Simulation summary

the (100) Pt₄Rh₃Ru₂ surface (C2/m) (21.8 Å thick layer) was studied in HSEsol, where its calculated band gap equals 0.00 eV.
the (100) ordered InP₀.₄As₀.₆ surface (C2) (9.5 Å thick layer) was studied in HSE06, where its calculated smallest direct gap equals 1.459 eV. In the lab, InP0.4As0.6 (alloy, F-43m) shows a band gap of 0.79 eV (film, 77 K, photoluminescence).